Simulation summary

HfGe₂Si₃N₈ (Cc, no. 9) by PBEsol -> electron effective mass m* 0.42 m0
CoNi₃Al₄ (Pmmm, no. 47), (100) plane strained biaxially by +2%, remaining dimensions unchanged by MACE-MPA-0 (machine-learned potential) -> strain energy 10.38 meV atom⁻¹, mean in-plane stress (negative in compression) 6.598 GPa
MnPtPdNi₅ (P4/mmm, no. 123) by TM -> near-Fermi-level density of states (DOS, window half-width ≈ 0.2 eV) 1.156 states/eV per atom, spin polarization near the Fermi level -37.70 %, largest local spin magnetic moment μ_spin 3.395 μB
AlNi (C2/m, no. 12), (001)-plane biaxial strain: +1.5% by r²SCAN -> a-axis lattice constant 11.70 Å, unit-cell edge length b 4.009 Å, c 6.576 Å, density 5.523 g/cm³, ⟨d_NN⟩ 2.405 Å, shortest bond length from Ni to its first coordination sphere 2.383 Å; vs measured: unstrained AlNi (Pm-3m): density 5.86 g/cm³
ScInPbCl6 (P312), +1% uniaxial strain along [0001] by PBEsol -> calculated minimum direct energy gap 2.900 eV
Co₆NiTa₂Si₂ (P3m1, no. 156) by LDA (remark: doubtful: it includes the strain energy of another functional's geometry) -> ΔH_f -0.34 eV per atom
Pb₂Zr₃O₈ (C2/m, no. 12), (010) plane strained biaxially by +1.5%, remaining dimensions unchanged by r²SCAN -> strain energy 2.982 meV atom⁻¹, mean in-plane stress (negative in compression) 2.217 GPa
Sc2PtGa (P4/mmm) by PBEsol -> ΔH_f -0.94 eV per atom
VRh (Cmmm, no. 65) by PET-OMat-S (machine-learned potential) -> average volume per atom 13.7 Å^3/atom; vs measured: VRh (P4/mmm): volume 13.58 Å³/atom (diffraction)
Mg₅Ni₆Al (Immm, no. 71) by PBEsol -> average volume per atom 13.3 Å^3/atom
Sm₂MnTiO₆ (P2₁/c, no. 14) by PBE+U -> a-axis lattice constant 5.466 Å, unit-cell edge length b 5.782 Å, c 9.574 Å, β (conventional cell) 124.5 °
CuIrCoSn (F-43m, no. 216) by SOGGA -> near-Fermi-level density of states (DOS, window half-width ≈ 0.2 eV) 0.607 states/eV per atom, ⟨v_F⟩ 3.646 10⁵ m/s
La₂PtCuAl₄ (Amm2, no. 38) by SevenNet-l3i5 (machine-learned potential) -> bulk modulus B 75 GPa
W₃Ag₂Ni (P4/mmm, no. 123) by PBEsol -> calculated E_gap 0.00 eV
Ba₂MgAg₃Sn₄ (P-4m2, no. 115) by WC -> near-Fermi-level density of states (DOS, window half-width ≈ 0.2 eV) 0.445 states/eV per atom
calcium orthovanadate (C2, no. 5), at the lattice parameters of Sr₃V₂O₈ by PBEsol -> ⟨d_NN⟩ 1.881 Å, avg. 1NN shell distance (Ca site) 2.701 Å
AgH₄WNTe₄ (I-4, no. 82) by PET-OMAD-S+D3(BJ) (machine-learned potential) -> average volume per atom 19.3 Å^3/atom
Ti₂FeCo₉ (P4/mmm, no. 123) by EAM (force field) -> lowest q = 0 optical phonon frequency ν_opt (minus sign if imaginary) 98.31 cm^-1
PbGe₁₄Si (P3m1, no. 156) by PBEsol -> average volume per atom 23.7 Å^3/atom
Cu₂Ge₃ (P6₃/mmc, no. 194) by PET-OMAD-S (machine-learned potential) -> lowest q = 0 optical phonon frequency ν_opt (minus sign if imaginary) 44.52 cm^-1
TaRuCoGa (F-43m, no. 216), (111)-plane biaxial strain: +2% by PBEsol+SOC -> near-Fermi-level density of states (DOS, window half-width ≈ 0.2 eV) 0.537 states/eV per atom, largest local spin magnetic moment μ_spin 0.804 μB, magnitude of the largest atomic orbital magnetic moment 0.039 μB
PtCo₅Al₆ (Cmmm, no. 65), at 2 GPa by r²SCAN -> near-Fermi-level density of states (DOS, window half-width ≈ 0.4 eV) 0.371 states/eV per atom, spin polarization near the Fermi level 41.95 %, largest local spin magnetic moment μ_spin 0.714 μB
Al₃N₂As (I-4m2, no. 119), (001)-plane biaxial strain: +0.75% by PBEsol -> lowest q = 0 optical phonon frequency ν_opt (minus sign if imaginary) 132.4 cm^-1
Mo6SnSi (P4/mmm) by rMS-RPBEl -> near-Fermi-level density of states (DOS, window half-width ≈ 0.2 eV) 0.796 states/eV per atom